crystal & space group & system & experimental value & functional & remark & result \\
\hline
TiSiC2 & P3m1, trigonal & - & - & r2SCAN meta-GGA & doubtful & electron effective mass m* 0.95 m0 \\
GaS & - & 2D slab & - & DFT (PBE) & - & lattice parameter a 3.653 Å; mean distance to the closest neighbouring atom 2.374 Å; vertical distance between the top and bottom atoms 4.654 Å; shortest Ga–neighbor distance in the first coordination shell 2.374 Å; largest Ga–ligand distance in the first coordination shell 2.474 Å \\
CrPt2CoO4 & C2/m, monoclinic & - & - & SevenNet-0 (machine-learned potential) & doubtful: it relaxed to a cell whose proportions differ from the given one's by over 8% & G_VRH 39.24 GPa; VRH-averaged elastic modulus E 108.8 GPa \\
Ni2AgSn & Fm-3m & - & - & DFT (PBE) & - & atomic volume 14.8 A^3/atom \\
SiGe & P-3m1 & - & - & DFT-LDA & - & calculated direct band gap 0.466 eV \\
TiWZn6 & P4/mmm & +3% biaxial strain in the (001) plane & - & rev-vdW-DF2 & - & DOS within ~0.2 eV of EF 0.381 states/eV per atom \\
ordered Cd0.25Zn0.75S0.75Se0.25 & Pm, monoclinic & (001)-plane biaxial strain: +1.5% & - & HSE06@PBE & - & calculated direct band gap 2.619 eV \\
ordered Ge0.2Si0.8 & R3m, rhombohedral & +3% strain along [11-20], no Poisson relaxation & - & DFT (PBEsol) & doubtful: the gap is so narrow that the bands may be inverted & hole conductivity effective mass (directional harmonic mean) 0.197 m0 \\
ordered Ba0.5Sr0.5TiO3 & Amm2, orthorhombic & +3% uniaxial deformation along [010] & - & rigid-ion Morse (force field) & doubtful & atomic volume 12.6 A^3/atom \\
Nb2C & P-3m1 & +0.8% biaxial strain in the (0001) plane & - & DFT (PBEsol) & - & atomic volume 13.9 A^3/atom \\
Li16Ta2N8O & R-3, rhombohedral & (0001)-plane biaxial strain: +0.75% & - & DFT (PBE) & - & perpendicular strain ε⊥ along the (0001) normal -0.603 % \\
HfC & P63/mmc & started as NiAs type & - & DFT-LDA & - & calculated band-gap energy 0.00 eV \\
L12 LuGa3 & - & +1.5% uniaxial deformation along [111] & - & PET-OMat-S (machine-learned potential) & - & total energy per atom referenced to zero strain 1.126 meV atom⁻¹; applied uniaxial stress (σ > 0 for tension) 1.236 GPa \\
MgInAlO4 & Imma, orthorhombic & (001)-plane biaxial strain: -1.5% & - & MACE-MPA-0 (machine-learned potential) & - & atomic volume 11.3 A^3/atom \\
MnI2 & C2/m & +1.6% uniaxial strain along [010] & MnI2 (P-3m1): band gap 4.4 eV (film, 1 layer, scanning tunnelling microscopy and spectroscopy) & DFT-LDA & - & calculated band-gap energy 0.95 eV \\
Fe5Mo3 & Im-3m & - & - & SevenNet-l3i5 (machine-learned potential) & - & heat of formation 0.06 eV atom⁻¹ \\
Mg4GaSb & R-3m & - & - & DFT (PBEsol) & - & DOS within ~0.2 eV of EF 0.194 states/eV per atom \\
LiBeAs & P63/mmc, hexagonal & keeping the LiBeSb lattice & - & DFT (PBE) & - & lowest zone-center optical phonon frequency (negative if imaginary) 47.97 cm⁻¹; relative permittivity εr (electronic contribution, averaged over directions) 11.13; static refractive index n(0) averaged over directions 3.336 \\
Ni6MgAlC2 & P4/mmm, tetragonal & - & - & DFT (PBE) & - & DOS within ~0.2 eV of EF 0.554 states/eV per atom \\
Zr3S2Se4 & P-3m1, trigonal & keeping the Pt3S2Se4 lattice & - & RPBE & - & DOS within ~0.2 eV of EF 0.155 states/eV per atom \\
β-cristobalite SiO2 & I-42d, tetragonal & at 5 gigapascals & SiO2 (P3221) at ambient pressure: volume 12.56 Å³/atom (298 K, diffraction) & Vashishta (force field) & - & atomic volume 12.4 A^3/atom \\
fcc Mo & - & - & - & DFT (PBEsol) & - & DOS within ~0.2 eV of EF 1.200 states/eV per atom; mean Fermi velocity ⟨vF⟩ 5.668 10⁵ m/s \\
IrPt3GeSi3 & Pm & - & - & optB88-vdW & - & heat of formation -0.53 eV atom⁻¹ \\
WMo2Si6 & C222 & -1.5% biaxial strain in the (010) plane & - & DFT (PBEsol) & - & calculated band-gap energy 0.00 eV \\
ordered Sn0.375Si0.125Ge0.5 & R3, rhombohedral & (0001)-plane biaxial strain: +1% & - & r2SCAN meta-GGA & - & atomic volume 24.9 A^3/atom \\
NaBiZr2O6 & R3, rhombohedral & (10-10)-plane biaxial strain: -1% & - & HSE06@PBE & - & calculated band-gap energy 4.39 eV \\
SnPbBr4 & P2/m, monoclinic & - & - & rev-vdW-DF2 & - & density 5.124 g/cm³; mean distance to the closest neighbouring atom 3.024 Å; lattice parameter a 6.318 Å; b-axis lattice constant 4.373 Å; c-axis lattice parameter 7.572 Å; β (conventional cell) 90.01 degrees \\
NbWS2Se2 & P-6m2, hexagonal & (0001)-plane biaxial strain: -1% & - & LDA (VWN) & - & DOS within ~0.2 eV of EF 0.483 states/eV per atom \\
CaGaGeH & P3m1, trigonal & - & - & DFT (PBE) & doubtful & mean distance to the closest neighbouring atom 2.125 Å \\
Ga2Al3NP4 & Cm & - & - & DFT (PBEsol) & - & shortest N–neighbor distance in the first coordination shell 1.916 Å; largest N–ligand distance in the first coordination shell 2.058 Å \\
CrPS4 & C2/m & spins alternating (110) planes & CrPS4 (C2/m): ordered moment 2.8 μB (for Cr, give or take 0.1, at 3 K, by neutron diffraction, on a powder) & rev-vdW-DF2 & - & largest on-site spin moment 2.671 Bohr magnetons; energy referenced to the state obtained from a ferromagnetic (FM) initial guess 6.82 meV per Cr atom \\
ordered Mg0.5Cd0.25Zn0.25Se & R-3m, rhombohedral & - & - & MACE-MPA-0 (machine-learned potential) & without LO-TO splitting & highest optical phonon frequency at Γ 281 cm⁻¹ \\